Computed values

Crystal, Symmetry, Case, Method, Result, lab value
Mg2C, Fm-3m, +3% biaxial strain in the (001) plane, r²SCAN, density ρ 2.378 g/cm³; ⟨dNN⟩ 2.396 Å; shortest C–X distance (X in the first shell) 2.396 Å; distance from C to its farthest first-shell neighbor 2.396 Å; lattice strain perpendicular to the (001) planes 0.113 %, "unstrained Mg2C (cubic, Fm-3m): density 2.503 g/cm³"
Mg2In2Se5, P-3m1, -, PET-MAD-S 1.6+D3(BJ) (machine-learned potential), enthalpy of formation -1.1 eV per atom, -
HfZr2S6, "P-31m, No. 162", -, HSE06+D3(BJ), frequency of the lowest Γ-point optical mode (negative values denote imaginary frequencies) 63.42 cm-1, -
bismuth niobate, "Cmc2_1, No. 36", +2% biaxial strain in the (001) plane, HSE06, theoretical smallest direct gap 3.819 eV, "BiNbO4 (P-1): optical gap 3.36 eV (at an unstated temperature, by diffuse reflectance, on a polycrystal)"